Computed values

Calculations on the (100) surface of Ag3Al (Pmmn) (6.9 Å film) with PBEsol yield an E_vac − E_F of 4.71 eV. Calculations on CaPbS2 (#166) with PBE yield a hole conductivity effective mass (directional harmonic mean) of 0.319 m_e. Calculations on the Sc2Nb2AuAg (010) surface (#8) (9.1 Å slab) with PBE yield a surface formation energy of 1.49 J m⁻². In experiments on bulk GaTaO4 (P2/c), the band gap is 4.61 eV (powder, diffuse reflectance). Calculations on the (010) surface of GaTaO4 (Pmc21) (15.0 Å film) with HSE06@PBE yield a calculated electronic band gap of 4.68 eV. Calculations on Hf2NbWO8 (#1) with PET-MAD-S 1.6 (machine-learned potential) yield a G_H of 84.82 GPa, a polycrystalline Young's modulus (Hill) of 224.9 GPa, a largest normal-mode wavenumber at the simulation cell's Brillouin-zone center of 694.7 cm^-1, an energy relative to the composition-weighted average of HfWO4 and HfNbO4 in their Pc forms of 1.038 meV/atom, a Poisson's ratio ν_H in the Hill approximation of 0.326 and a longitudinal acoustic velocity (polycrystalline average) of 5.868 km s⁻¹. When SiC (phase not stated) is measured, the ionisation energy is 6.46 eV (p-type; sum of electron affinity and band gap). Calculations on a (100)-oriented surface of silicon carbide (SiC) (#40) (8.6 Å slab) with PBEsol yield an ionisation energy of 5.04 eV. With PBE, we obtain for the CsKMnH6 (110) surface (#216) (12.0 Å slab) (remark: doubtful: it includes the strain energy of another functional's geometry) a surface formation energy of 0.15 J m⁻². With PBE+D3(BJ), we obtain for WTeS (#12) a hole conductivity effective mass (directional harmonic mean) of 1.042 m_e. Calculations on the (010) surface of PtZnGa2Al2 (R3m) (4.2 Å film) with PW91 (remark: doubtful: it includes the strain energy of another functional's geometry) yield a surface formation energy of 0.91 J m⁻². Calculations on a neutral vacancy on the palladium sublattice (6-fold site) in KPd2O3 (#166) (24-atom cell, μ_i = μ_i(pure element)) with vdW-DF-C09 (remark: doubtful: it includes the strain energy of another functional's geometry) yield an energy of formation of 2.88 eV. With PBE, we obtain for the AuAlC2N4 (010) surface (#12) (6.3 Å slab) a calculated electronic band gap of 3.43 eV. In experiments on AgReO4 (I41/a), the formation enthalpy is -176 kcal/mol (298 K). Calculations on silver perrhenate (AgReO4) (#88) with PW91 (remark: doubtful: it includes the strain energy of another functional's geometry) yield a heat of formation of -1.33 eV/atom. Calculations on neutral antisite selenium on the sulfur sublattice (site 1 of 5) in ordered MoS1.25Se0.75 (#6) (24 atoms/cell) with PBE+D3(BJ) yield a mean outward NN displacement Δr around the defect of 0.025 angstrom and a largest displacement of a host atom of 0.027 angstrom. With MACE-MPA-0+D3(BJ) (machine-learned potential), we obtain for Br substituting for Se (site 4 of 7) in Hf4Se7Te (Pm) (1 in 14) a substitutional energy of -0.25 eV. As measured, bulk Al2O3 (corundum, R-3c) has a band gap of 9.1 eV (300 K, normal-incidence specular reflectance). With HSE06, we obtain for a (100)-oriented surface of alumina (Al2O3) (#60) (7.1 Å slab) a calculated lowest direct band-gap energy E_dir of 5.603 eV. Calculations on chalcopyrite BeSnAs2 with mBJ yield a calculated max. energy gap near E_F of 1.232 eV and a calculated E_LUMO − E_HOMO of 1.232 eV.